First-principles data

Ta$_{5}$HfC$_{6}$ (P-3m1) by PET-MAD-S 1.6 (machine-learned potential) → K$_{0}$ 252 GPa
ordered Cd$_{0.75}$Zn$_{0.25}$S (P-43m), ε$_{biax}$ = -0.5% in the (001) plane by PET-OMat-S (machine-learned potential) (remark: without LO-TO splitting) → highest Γ-point phonon frequency 284 cm^-1
TiNb$_{3}$O$_{8}$ (Immm), under 4 GPa pressure by r2SCAN → longest Nb–X distance (X = first-shell neighbor) 2.160 Å, volumetric change -1.533 %
RuNi (P4/mmm), +3% uniaxial strain along [100], other dimensions held by PBEsol (remark: without LO-TO splitting) → highest Γ-point phonon frequency 224 cm^-1
L10 CoPt (P4/mmm), spins alternating (001) planes by PBE → cell length a 2.712 Å, c 3.653 Å, D$_{calc}$ 15.70 g/cm3, mean NN distance 2.648 Å [experiment: CoPt (P4/mmm): a = 2.691, c = 3.684 Å (diffraction); CoPt (phase not stated): density 15.7 g/cm³ (X-ray density)]
cubic perovskite SrTiO$_{3}$, ε$_{biax}$ = -0.75% in the (001) plane by LDA → calculated smallest direct gap 2.132 eV [experiment: unstrained SrTiO3 (perovskite, Pm-3m): smallest direct gap 3.75 eV (ellipsometry)]
Cd2STe (P3m1), +0.75% biaxial strain in the (0001) plane by SCAN → strain energy E$_{s}$ 0.607 meV per atom, avg. in-plane stress (+ = tension) 0.578 GPa
K2HF (P4/mmm), +3% biaxial strain in the (110) plane by PBE → calculated bandgap 3.95 eV
fcc Co by PBEsol → K$_{0}$ 242 GPa [experiment: bulk modulus 187 GPa (fcc)]
Cr3Ga (Pm-3n) by MACE-MPA-0 (machine-learned potential) → formation energy per atom -0.04 eV/atom [experiment: formation enthalpy -47.1 kJ/mol (give or take 0.019, by high-temperature direct synthesis calorimetry)]
β′-NbRu by PBEsol → lowest q = 0 optical phonon frequency ν$_{opt}$ (minus sign if imaginary) 133.4 cm^-1
CaWO3 (Pm-3m), at 2 GPa by PBEsol → density of electronic states g(E) within roughly 0.2 eV on either side of the Fermi level 0.316 states/eV per atom
Cr$_{2}$PI (Pmn2$_{1}$) by PBE → average volume per atom 19.9 Å^3/atom
Ta$_{5}$NbC$_{6}$ (Pmmm), ε$_{biax}$ = +0.75% in the (001) plane by PET-MAD-S 1.6 (machine-learned potential) → average volume per atom 11.2 Å^3/atom
Li2HfCoP2 (P-4m2) by WC → net magnetic moment μ 0.11 Bohr magnetons per atom
LaSbO4 (Cmc21) by PBE → D$_{calc}$ 6.392 g/cm3, mean NN distance 2.061 Å, cell length a 4.003 Å, unit-cell edge length b 14.92 Å, c 5.648 Å, average distance from the Sb site to its 6 nearest neighbors 2.010 Å